Ag(C8H6ON4S)(PF6) (Cm): theory against experiment

### Volume
| source | value | notes |
|---|---|---|
| r2SCAN+rVV10 | 10.51 Å³/atom | calculated |
| measured | 11.28 Å³/atom | 273 K, diffraction |